Q: What does LAK give for delta-titanium(II) hydride?
A: The volume is 7 A^3/atom.
Measurements on TiH2 (Fm-3m) find a volume of 7.42 Å³/atom (diffraction).

Q: What does PET-OMAD-S+D3(BJ) (machine-learned potential) give for CdHg₃S₄ (R3m, No. 160)?
A: The volume is 24 A^3/atom.

Q: What does HSE06 hybrid DFT give for MgTa₂S₄ (Imm2, No. 44) (at 4 GPa)?
A: The volume is 17 A^3/atom.

Q: What does DFT (PBEsol) give for WCoRu3 (Cm)?
A: The volume is 13 A^3/atom.

Task: estimate the DFT (PBEsol) result for HgBe₄SSe₄ (R3m, No. 160).
Answer: volume 18 A^3/atom

Task: estimate the DFT (PBEsol) result for CoCu (Pm-3m).
Answer: volume 11 A^3/atom

Task: estimate the r2SCAN meta-GGA result for cubic strontium ferrate(IV) (-1% biaxial strain in the (111) plane).
Answer: volume 11 A^3/atom

Task: estimate the PET-OMAD-S (machine-learned potential) result for CsAlS₂ (C2/c, No. 15) (-2.25% uniaxial strain along [010]).
Answer: volume 30 A^3/atom

Q: What does HSE06 hybrid DFT give for PbIn2SnO6 (R-3) (at 6 GPa)?
A: The volume is 15 A^3/atom.

Q: What does SevenNet-l3i5 (machine-learned potential) give for Bi₃RuSc₂O₉ (P3̄m1, No. 164)?
A: The volume is 13 A^3/atom.

Task: estimate the DFT (PBEsol) result for CrCd3Te4 (P-43m).
Answer: volume 33 A^3/atom

Task: estimate the r2SCAN meta-GGA result for Lu₃PdNi₂ (P4/mmm, No. 123) (-1% biaxial strain in the (100) plane).
Answer: volume 18 A^3/atom